Calculated properties

DFT-r2SCAN run on TiCoSi in Pnma finished: a-axis length = 6.095 angstrom, unit-cell edge length b = 3.692 angstrom, length of lattice vector c = 6.820 angstrom, ρ_calc = 5.837 g/cm^3, mean NN distance = 2.379 angstrom, Si–neighbour distance averaged over the 9 closest atoms = 2.467 angstrom [expt.: a = 6.1 Å (powder, Guinier X-ray diffraction, on the paper's own axes)]
HSE06+D3 run on CdI2-type SiS2 in P-3m1 finished: a-axis length = 3.257 angstrom, length of lattice vector c = 5.974 angstrom, ρ_calc = 2.790 g/cm^3, mean NN distance = 2.288 angstrom, Si–neighbour distance averaged over the 6 closest atoms = 2.288 angstrom [expt.: SiS2 (orthorhombic, Ibam): density = 2.02 g/cm³]
r²SCAN+D3(BJ) run on InGaSSe₂, isolated sheet, parallel bilayer, Se-on-Se stacking finished: a-axis length = 3.874 angstrom, mean NN distance = 2.427 angstrom, thickness between the outermost atoms = 16.43 angstrom, centre-to-centre interlayer spacing = 10.17 angstrom
DFT-HSE06 run on CsSbTe₂ in R3m, No. 160 finished: a-axis length = 4.510 angstrom, length of lattice vector c = 26.81 angstrom, ρ_calc = 5.378 g/cm^3, mean NN distance = 3.272 angstrom, Sb–neighbour distance averaged over the 6 closest atoms = 3.093 angstrom
DFT-r2SCAN run on scheelite-type BaWO₄ in I4₁/a, No. 88 finished: a-axis length = 5.653 angstrom, length of lattice vector c = 12.66 angstrom, ρ_calc = 6.322 g/cm^3, mean NN distance = 1.952 angstrom, W–neighbour distance averaged over the 4 closest atoms = 1.794 angstrom [expt.: a = 5.615, c = 12.733 Å (powder, diffraction), density = 6.4 g/cm³ (tetragonal)]
r²SCAN+D3(BJ) run on Ag2BrI, sheet, two layers, parallel, I over a hollow finished: a-axis length = 4.385 angstrom, mean NN distance = 2.775 angstrom, thickness between the outermost atoms = 11.15 angstrom, centre-to-centre interlayer spacing = 7.086 angstrom
DFT-r2SCAN run on rock-salt InP in Fm-3m finished: a-axis length = 5.497 angstrom, ρ_calc = 5.829 g/cm^3, mean NN distance = 2.749 angstrom, P–neighbour distance averaged over the 6 closest atoms = 2.749 angstrom [expt.: InP (cubic, F-43m): density = 4.81 g/cm³ (300 K)]
rVV10 run on ErHCl, sheet, two layers, parallel, Cl over Cl finished: a-axis length = 3.802 angstrom, thickness between the outermost atoms = 15.84 angstrom, centre-to-centre interlayer spacing = 9.650 angstrom